Within r²SCAN, Rb2Y3BO4N2 (space group P6_3/mmc) is found to have a volume per atom of 16.1 Å³/atom.
Within r²SCAN, NbMn6FeAs2 (space group P4mm) is found to have a volume per atom of 14.5 Å³/atom.
MnO2 (space group Pnma) was studied in r2SCAN+U, where its volume per atom equals 10.4 Å³/atom. Experimentally, MnO2 (P42/mnm) has a volume of 9.25 Å³/atom (diffraction).
Within r²SCAN, ordered CdTe0.5S0.5 (space group I-42d) is found to have a volume per atom of 29.9 Å³/atom.